crystal & space group & method & result & measured \\
\hline
FrCdCmTe$_3$ & #63 & r2SCAN+rVV10 & largest sphere-integrated spin magnetic moment 6.84 μ_B; relative energy of the lowest-lying non-altermagnetic spin structure (lowest altermagnet taken as zero) -3.5 meV per magnetic atom & - \\
thallium manganese chromium fluoride Tl$_3$Mn$_2$CrF$_9$ & #12 & r2SCAN+U & largest sphere-integrated spin magnetic moment 4.22 μ_B & - \\
magnesium manganese nitride Mg$_6$MnN$_5$ & #193 & r²SCAN & largest sphere-integrated spin magnetic moment 1.52 μ_B & - \\
strontium niobium molybdenum oxide Sr$_2$NbMoO$_6$ & #12 & r2SCAN+U & largest sphere-integrated spin magnetic moment 1.63 μ_B & - \\
Cm$_2$SiO$_4$(CO$_3$) & #2 & r²SCAN & largest sphere-integrated spin magnetic moment 6.47 μ_B & - \\
monoclinic FeAsO$_4$ & - & r2SCAN+U & largest sphere-integrated spin magnetic moment 3.90 μ_B; relative energy of the lowest-lying non-altermagnetic spin structure (lowest altermagnet taken as zero) -11 meV per magnetic atom & ordered moment = 4.01 μB (for Fe, 4.2 K, time-of-flight neutron powder diffraction) \\
manganese iron germanide Mn$_5$FeGe$_3$ & #193 & r²SCAN & largest sphere-integrated spin magnetic moment 3.51 μ_B; relative energy of the lowest-lying non-altermagnetic spin structure (lowest altermagnet taken as zero) -121 meV per magnetic atom & - \\
Zr3Ti3Ga2Si & P-62m & r²SCAN & largest sphere-integrated spin magnetic moment 0.43 μ_B & - \\
nchwaningite (Mn$_2$SiO$_3$(OH)$_2$·H$_2$O) & - & r2SCAN+U+rVV10 & largest sphere-integrated spin magnetic moment 4.21 μ_B; splitting between spin-up and spin-down bands averaged over the top 1 eV of filled states 0.008 eV; average spin splitting in the lowest 1 eV of unoccupied states 0.011 eV; relative energy of the lowest-lying non-altermagnetic spin structure (lowest altermagnet taken as zero) -0.1 meV per magnetic atom & - \\
lithiomarsturite (LiCa$_2$Mn$_2$Si$_5$O$_{14}$(OH)) & - & r2SCAN+U & largest sphere-integrated spin magnetic moment 4.24 μ_B & - \\
cesium oxide CsO$_3$ & #14 & r²SCAN & largest sphere-integrated spin magnetic moment 0.29 μ_B; splitting between spin-up and spin-down bands averaged over the top 1 eV of filled states 0.005 eV; average spin splitting in the lowest 1 eV of unoccupied states 0.003 eV; relative energy of the lowest-lying non-altermagnetic spin structure (lowest altermagnet taken as zero) 0.0 meV per magnetic atom & - \\
sodium chromium zirconium sulfide Na$_3$Cr$_2$ZrS$_6$ & #12 & r²SCAN & largest sphere-integrated spin magnetic moment 3.08 μ_B & - \\
Br2 Cl2 Cu1 Rb2 & #64 & r2SCAN+U+rVV10 & largest sphere-integrated spin magnetic moment 0.54 μ_B; relative energy of the lowest-lying non-altermagnetic spin structure (lowest altermagnet taken as zero) -12 meV per magnetic atom & - \\
monoclinic potassium lanthanum uranium sulfide (K2La2US6) & C2/m & r2SCAN+rVV10 & largest sphere-integrated spin magnetic moment 1.90 μ_B & - \\
triclinic potassium thallium uranium sulfide (K3Tl2US6) & P-1 & r2SCAN+rVV10 & largest sphere-integrated spin magnetic moment 0.64 μ_B & - \\
tetragonal silver ruthenium fluoride (Ag2RuF6) & P4/mnc & r²SCAN & largest sphere-integrated spin magnetic moment 1.13 μ_B; splitting between spin-up and spin-down bands averaged over the top 1 eV of filled states 0.003 eV; average spin splitting in the lowest 1 eV of unoccupied states 0.005 eV; relative energy of the lowest-lying non-altermagnetic spin structure (lowest altermagnet taken as zero) 0.7 meV per magnetic atom & - \\
rhodium vanadium sulfide RhV$_3$S$_6$ & #2 & r²SCAN & largest sphere-integrated spin magnetic moment 1.43 μ_B & - \\
Ba3Fe2RhO9 & P-3m1 & r2SCAN+U & largest sphere-integrated spin magnetic moment 3.82 μ_B & - \\
C$_{14}$H$_{14}$MnN$_{10}$ & #2 & r2SCAN+rVV10 & largest sphere-integrated spin magnetic moment 4.09 μ_B & - \\
Sc$_4$HfGa$_5$ intermetallic & #123 & r²SCAN & largest sphere-integrated spin magnetic moment 0.29 μ_B & - \\
potassium thallium silver chloride KTlAgCl$_6$ & #5 & r2SCAN+rVV10 & largest sphere-integrated spin magnetic moment 0.40 μ_B & - \\
Y2CuO4 & Cmce & r²SCAN & largest sphere-integrated spin magnetic moment 0.50 μ_B; splitting between spin-up and spin-down bands averaged over the top 1 eV of filled states 0.008 eV; average spin splitting in the lowest 1 eV of unoccupied states 0.002 eV; relative energy of the lowest-lying non-altermagnetic spin structure (lowest altermagnet taken as zero) 0.0 meV per magnetic atom & - \\
F2 O2 Yb1 & #12 & r2SCAN+rVV10 & largest sphere-integrated spin magnetic moment 0.78 μ_B & - \\
Ca$_3$Y intermetallic & #187 & r²SCAN & largest sphere-integrated spin magnetic moment 0.27 μ_B & - \\